Calculated properties

Within r²SCAN, MgN6 (magnesium diazide) [Fddd, No. 70] (remark: doubtful: two programs disagree under PBEsol) is found to have a unit-cell edge length c of 15.65 angstrom.
PbF4 (lead(IV) fluoride) [I4/mmm, No. 139] (+0.5% biaxial strain parallel to (001)) was studied in rev-vdW-DF2 (remark: doubtful), where its unit-cell edge length c equals 7.996 angstrom. Experiment gives unstrained PbF4 (I4/mmm) c = 8.064 Å (powder, Guinier-de Wolff X-ray diffraction).
Within HSE06, Na3TeO3F3 [R3, No. 146] (6 GPa) (remark: doubtful: two programs disagree under PBEsol) is found to have a unit-cell edge length c of 13.81 angstrom, a shortest F–neighbor distance in the first coordination shell of 2.002 angstrom and a maximum first-shell F–neighbour separation r_max of 2.002 angstrom.
Within r²SCAN, InNiF6 [R-3, No. 148] (+1.5% uniaxial strain parallel to [0001]) is found to have a unit-cell edge length c of 13.94 angstrom, a ρ of 4.676 g cm⁻³, a ⟨d_NN⟩ of 1.921 angstrom, a shortest In–neighbor distance in the first coordination shell of 2.084 angstrom, a maximum first-shell In–neighbour separation r_max of 2.084 angstrom and a ⟨ε_⊥⟩ of -0.774 %.
Pt8NiPd [P4/m, No. 83] (-0.8% biaxial strain parallel to (001)) was studied in r²SCAN (remark: doubtful: the cells may be in different spin or electronic states, so their differences needn't come from the stated change), where its unit-cell edge length c equals 3.953 angstrom, its shortest Pt–neighbor distance in the first coordination shell equals 2.648 angstrom, its maximum first-shell Pt–neighbour separation r_max equals 2.834 angstrom and its strain component in the direction normal to (001) equals 1.285 %.
FeS (iron monosulfide) [P4/nmm, No. 129] (-2% uniaxial strain parallel to [100]) was studied in r²SCAN+D3(BJ), where its unit-cell edge length c equals 4.999 angstrom, its ρ equals 4.659 g cm⁻³, its ⟨d_NN⟩ equals 2.134 angstrom, its shortest Fe–neighbor distance in the first coordination shell equals 2.134 angstrom, its maximum first-shell Fe–neighbour separation r_max equals 2.151 angstrom and its ⟨ε_⊥⟩ equals 0.841 %. In experiments on unstrained FeS (mackinawite, P4/nmm), the density is 4.3 g/cm³ (natural mineral, minor Ni, calculated from X-ray cell). In experiments on unstrained FeS (tetragonal, P4/nmm), a = 3.674, c = 5.033 Å.
tau-manganese aluminum [P4/mmm, No. 123] (-1% uniaxial strain parallel to [100]) was studied in r²SCAN, where its unit-cell edge length c equals 3.684 angstrom, its ρ equals 5.070 g cm⁻³, its ⟨d_NN⟩ equals 2.652 angstrom, its shortest Mn–neighbor distance in the first coordination shell equals 2.652 angstrom, its maximum first-shell Mn–neighbour separation r_max equals 2.710 angstrom and its ⟨ε_⊥⟩ equals 0.351 %. In experiments on unstrained MnAl (τ (L1_0), P4/mmm), the density is 5.2 g/cm³. In experiments on unstrained MnAl (τ, tetragonally distorted CsCl type, P4/mmm), a = 2.77, c = 3.54 Å.
CaMgPH [R-3m] (-1% biaxial strain in the (11-20) plane) was studied in HSE06, where its unit-cell edge length c equals 28.87 angstrom, its ρ equals 2.189 g cm⁻³, its ⟨d_NN⟩ equals 2.250 angstrom, its shortest P–neighbor distance in the first coordination shell equals 2.505 angstrom, its maximum first-shell P–neighbour separation r_max equals 2.514 angstrom and its strain component in the direction normal to (11-20) equals 0.553 %.
Within r²SCAN+D3(BJ), cinnabar (mercury(II) sulfide) [P3221, No. 154] (-4.5% biaxial strain parallel to (10-10)) is found to have a unit-cell edge length c of 9.128 angstrom, a ρ of 8.389 g cm⁻³, a ⟨d_NN⟩ of 2.388 angstrom, a shortest Hg–neighbor distance in the first coordination shell of 2.382 angstrom, a maximum first-shell Hg–neighbour separation r_max of 2.397 angstrom and a strain component in the direction normal to (10-10) of 4.595 %. When unstrained HgS (cinnabar, P3121) is measured, a = 4.149, c = 9.495 Å (298 K, X-ray diffraction) and the density is 8.1 g/cm³.
Within r²SCAN, TaPt8 [I4/mmm, No. 139] (-0.8% uniaxial strain parallel to [100]) is found to have a unit-cell edge length c of 3.945 angstrom, a ρ of 20.89 g cm⁻³, a ⟨d_NN⟩ of 2.737 angstrom, a shortest Pt–neighbor distance in the first coordination shell of 2.710 angstrom, a maximum first-shell Pt–neighbour separation r_max of 2.875 angstrom and a ⟨ε_⊥⟩ of 0.284 %.
Within r²SCAN, Hg5SSe4 [I-4m2, No. 119] (remark: doubtful: two programs disagree under PBEsol) is found to have a unit-cell edge length c of 30.49 angstrom.
LiAg2SbS4 [I-4] (-0.5% uniaxial strain along [110]) was studied in HSE06, where its unit-cell edge length c equals 11.26 angstrom, its ρ equals 4.171 g cm⁻³, its ⟨d_NN⟩ equals 2.419 angstrom, its shortest Sb–neighbor distance in the first coordination shell equals 2.353 angstrom, its maximum first-shell Sb–neighbour separation r_max equals 2.353 angstrom and its ⟨ε_⊥⟩ equals 0.178 %.
Be3Zn2SeTe4 [R3m, No. 160] (-2.25% uniaxial strain parallel to [11-20]) was studied in PBEsol, where its unit-cell edge length c equals 49.61 angstrom, its ρ equals 5.407 g cm⁻³, its ⟨d_NN⟩ equals 2.398 angstrom, its shortest Zn–neighbor distance in the first coordination shell equals 2.449 angstrom, its maximum first-shell Zn–neighbour separation r_max equals 2.620 angstrom and its ⟨ε_⊥⟩ equals 0.543 %.
Within r²SCAN, Al5As2Sb3 [R-3m] (-3% biaxial strain in the (11-20) plane) is found to have a unit-cell edge length c of 48.32 angstrom, a ρ of 5.234 g cm⁻³, a ⟨d_NN⟩ of 2.647 angstrom, a shortest Sb–neighbor distance in the first coordination shell of 2.760 angstrom, a maximum first-shell Sb–neighbour separation r_max of 2.885 angstrom and a strain component in the direction normal to (11-20) of 2.886 %.
KBiTi2O6 [P4mm, No. 99] was studied in r²SCAN (remark: doubtful), where its unit-cell edge length c equals 4.233 angstrom.
wurtzite CdSe [P63mc] (-1% biaxial strain in the (10-10) plane) was studied in HSE06, where its unit-cell edge length c equals 7.017 angstrom, its ρ equals 5.531 g cm⁻³, its ⟨d_NN⟩ equals 2.651 angstrom, its shortest Cd–neighbor distance in the first coordination shell equals 2.651 angstrom, its maximum first-shell Cd–neighbour separation r_max equals 2.656 angstrom and its strain component in the direction normal to (10-10) equals 1.058 %. Experimentally, unstrained CdSe (hexagonal, class 6mm, P63mc) has a density of 5.68 g/cm³. Experimentally, unstrained CdSe (wurtzite, P63mc) has c = 7.02 Å.
Within PBEsol, Ir5Al4Ge [P4/mmm, No. 123] (+2% uniaxial strain parallel to [110]) (remark: doubtful: the k-mesh, or the interpolation on it, may be too coarse) is found to have a unit-cell edge length c of 15.56 angstrom and a ⟨ε_⊥⟩ of -0.703 %.
Within PBEsol, CaInVF6 [P312] (remark: doubtful) is found to have a unit-cell edge length c of 5.609 angstrom.
Within r²SCAN, alpha-tellurium(IV) oxide (-1.2% uniaxial strain parallel to [100]) is found to have a unit-cell edge length c of 7.708 angstrom, a ρ of 5.872 g cm⁻³, a ⟨d_NN⟩ of 1.885 angstrom, a shortest O–neighbor distance in the first coordination shell of 1.884 angstrom, a maximum first-shell O–neighbour separation r_max of 2.126 angstrom and a ⟨ε_⊥⟩ of 0.532 %. Experiment gives unstrained TeO2 (paratellurite, P41212) a density of 6 g/cm³ (293 K). Experiment gives unstrained TeO2 (paratellurite, tetragonal, P41212) a = 4.81, c = 7.613 Å.
tetragonal PbTiO3 [P4mm] (+1% biaxial strain in the (100) plane) was studied in r²SCAN (remark: doubtful: two programs disagree under PBEsol), where its unit-cell edge length c equals 4.531 angstrom. Experiment gives unstrained PbTiO3 (tetragonal, P4mm) a = 3.902, c = 4.147 Å.
Within r²SCAN, NiAs-type palladium monotelluride (+1.2% biaxial strain parallel to (10-10)) is found to have a unit-cell edge length c of 5.805 angstrom, a ρ of 8.867 g cm⁻³, a ⟨d_NN⟩ of 2.790 angstrom, a shortest Te–neighbor distance in the first coordination shell of 2.790 angstrom, a maximum first-shell Te–neighbour separation r_max of 2.826 angstrom and a strain component in the direction normal to (10-10) of -1.570 %. In the lab, unstrained PdTe (NiAs type, P63/mmc) shows a = 4.152, c = 5.672 Å (298 K). In the lab, unstrained PdTe (kotulskite, nickeline type, P63/mmc) shows a density of 9.18 g/cm³.
Ga2AlSb3 [I-4m2, No. 119] (+2.4% uniaxial strain parallel to [100]) was studied in r²SCAN, where its unit-cell edge length c equals 18.22 angstrom, its ρ equals 4.995 g cm⁻³, its ⟨d_NN⟩ equals 2.665 angstrom, its shortest Sb–neighbor distance in the first coordination shell equals 2.660 angstrom, its maximum first-shell Sb–neighbour separation r_max equals 2.691 angstrom and its ⟨ε_⊥⟩ equals -0.562 %.
Within r²SCAN, geikielite (magnesium titanium trioxide) [R-3, No. 148] (+3% biaxial strain parallel to (11-20)) is found to have a unit-cell edge length c of 14.29 angstrom, a ρ of 3.752 g cm⁻³, a ⟨d_NN⟩ of 1.904 angstrom, a shortest O–neighbor distance in the first coordination shell of 1.853 angstrom, a maximum first-shell O–neighbour separation r_max of 2.228 angstrom and a strain component in the direction normal to (11-20) of -2.021 %. When unstrained MgTiO3 (geikielite, R-3) is measured, a = 5.07, c = 13.95 Å. When unstrained MgTiO3 (rhombohedral, R-3) is measured, the density is 3.84 g/cm³.
moissanite-6H (carborundum) (+1% biaxial strain parallel to (10-10)) was studied in r²SCAN, where its unit-cell edge length c equals 15.26 angstrom, its ρ equals 3.168 g cm⁻³, its ⟨d_NN⟩ equals 1.888 angstrom, its shortest Si–neighbor distance in the first coordination shell equals 1.888 angstrom, its maximum first-shell Si–neighbour separation r_max equals 1.910 angstrom and its strain component in the direction normal to (10-10) equals -0.299 %. When unstrained SiC (6H, P63mc) is measured, a = 3.081, c = 15.092 Å. When unstrained SiC (α (6H), P63mc) is measured, the density is 3.2 g/cm³.